DFT results

- orthorhombic AuRhGeS$_{4}$ (Imma), -2.25% equibiaxial strain in (100), other strain components zero: PBEsol mean in-plane stress, positive in tension -6.230 GPa
- tetragonal Pb$_{2}$HgSeTe$_{2}$ (I4/mmm): AM05 (remark: doubtful: it includes the strain energy of another functional's geometry) formation energy -0.24 eV per atom
- tetragonal Al$_{2}$GeSe (I$\bar{4}$2d): HSE06 lattice constant a 5.726 Å, lattice constant c 11.59 Å, density 3.595 g/cm³, mean distance to the nearest neighbour 2.462 Å, shortest distance from Ge to its first shell of neighbours 2.435 Å, longest distance from Ge to its first shell of neighbours 2.435 Å
- CoCu4 (P42/m): MACE-MPA-0 (machine-learned potential) (remark: without LO-TO splitting) highest zone-center phonon 239 cm⁻¹
- NiAs-type beryllium selenide, 2 GPa: PBEsol volume 14.2 Å³ per atom
- MgGeO3 (R3), R3 order with 88% unlike pairs: r²SCAN volume 9.5 Å³ per atom; vs experiment: MgGeO3 (C2/c): volume = 10.88 Å³/atom (293 K, diffraction)
- hexagonal antimony selenide iodide (P6$_{3}$mc): r2SCAN+D3(BJ) bulk modulus 23 GPa
- monoclinic WNb$_{2}$Ge$_{2}$Si$_{4}$ (C2/m), uniaxial strain ε = +3% along [001]: LAK density of states within about 0.2 eV of the Fermi level 0.256 states/eV per atom
- MoSi2-type Ti2Pd (I4/mmm), +1.5% shear strain between [100] and [001]: LDA (VWN) density of states within about 0.2 eV of the Fermi level 0.658 states/eV per atom, mean Fermi velocity 4.047 10⁵ m/s
- trigonal PbCdSnS$_{3}$ (P3m1): r²SCAN volume 23.8 Å³ per atom
- O1-NiO2 (P-3m1), -0.8% uniaxial strain along [1-100]: HSE06+D3 (remark: doubtful) electron effective mass 0.85 electron masses
- trigonal PtCu$_{5}$Al$_{4}$ (P3m1), -3.6% equibiaxial strain in (0001), other strain components zero: EAM (force field) energy relative to the unstrained cell 23.79 meV/atom, mean in-plane stress, positive in tension -7.819 GPa
- tetragonal Cu$_{3}$AsTe$_{4}$ (I$\bar{4}$2m), shear strain of +3% between the [110] and [001] directions: HSE06 computed band gap 0.00 eV
- tetragonal Zr$_{2}$TaMn$_{3}$ (P4/mmm), uniaxial strain ε = +1.6% along [001]: PBEsol+SOC density of states within about 0.2 eV of the Fermi level 0.967 states/eV per atom, largest spin moment on one atom 0.618 μB, largest orbital moment on one atom, in size 0.009 μB
- monoclinic WPtS$_{4}$ (P2/m): rev-vdW-DF2 density of states within about 0.2 eV of the Fermi level 0.476 states/eV per atom
- monoclinic La$_{4}$Ru$_{4}$AlGa (C2): HSE06 volume 22.0 Å³ per atom
- BaPt3B (P4mm): PET-OMat-S (machine-learned potential) shear modulus (Hill average) 43.02 GPa, Young's modulus (Hill average) 116.5 GPa, elastic constant C11 171.3 GPa, elastic constant C12 130.0 GPa, elastic constant C13 101.8 GPa, elastic constant C33 185.3 GPa
- trigonal BaAl$_{2}$V$_{2}$O$_{8}$ (P$\bar{3}$), lattice fixed to that of BaAl$_{2}$Zr$_{2}$O$_{8}$: HSE06 computed band gap 2.63 eV
- Sr2Pb4O4BrCl3 (P1): evGW0@r2SCAN computed smallest direct gap 3.746 eV
- trigonal Cs$_{2}$NaMnH$_{6}$ (P$\bar{3}$m1), +3% equibiaxial strain in (0001), other strain components zero: v2-sregTM largest spin moment on one atom 1.996 μB
- monoclinic Fe$_{2}$CoMn$_{3}$ (P2/m): LDA (remark: not the ground state; doubtful) formation energy -0.07 eV per atom
- tetragonal MgTaCo$_{6}$ (P4/mmm): HSE06 density of states within about 0.2 eV of the Fermi level 0.429 states/eV per atom, spin polarisation near the Fermi level 39.64 %, largest spin moment on one atom 1.604 μB
- trigonal H$_{2}$Ca$_{2}$O$_{3}$ (P$\bar{3}$m1), uniaxial strain ε = +0.8% along [11$\bar{2}$0]: r2SCAN+rVV10 volume 11.8 Å³ per atom
- trigonal SiSb$_{4}$Se$_{7}$ (P$\bar{3}$m1), lattice fixed to that of SiBi$_{4}$Se$_{7}$: BEEF-vdW shear modulus (Hill average) 10.87 GPa, Young's modulus (Hill average) 26.28 GPa, elastic constant C11 62.74 GPa, elastic constant C12 12.38 GPa, elastic constant C13 4.07 GPa